Calculated properties

Task: estimate the PBEsol result for Co₁₃Ir₃ (Cmm2).
Answer: net spin moment 1.25 Bohr magnetons per atom

Q: What does rVV10 give for C₁₀H₉N₃ (P-1) (at 0.5 GPa)?
A: The hole effective mass mh* harmonically averaged over directions is 3.244 m₀.

Task: estimate the r²SCAN result for Ni₃PtGe₂ (P-6m2).
Answer: volume 12.8 Å³ per atom

Q: What does rev-vdW-DF2 give for molybdenum ditelluride (P6₃mc)?
A: The volume is 24.9 Å³ per atom.
Experiment gives MoTe2 (P63/mmc) a volume of 24.96 Å³/atom (diffraction).

Task: estimate the r²SCAN result for Co₃CeB₂ (P6/mmm) (biaxially strained by +3% in the (0001) plane, cell otherwise fixed).
Answer: nearest-neighbor distance averaged over all atoms 2.253 angstrom, distance from boron to the closest atom in its first coordination shell 2.108 angstrom and maximum distance from B to its first-shell neighbors 2.108 angstrom

Task: estimate the SOGGA result for Ba₂Ca₂AsBiS (I4mm).
Answer: hole effective mass mh* harmonically averaged over directions 0.179 m₀

Task: estimate the DD-RSH-CAM result for CS₁₄ (R-3m) (at 1 GPa).
Answer: calculated direct gap Eg,dir 4.425 eV

Task: estimate the HSE06 result for CuSbF6 (Fm-3m).
Answer: maximum site-projected spin moment 0.001 Bohr magnetons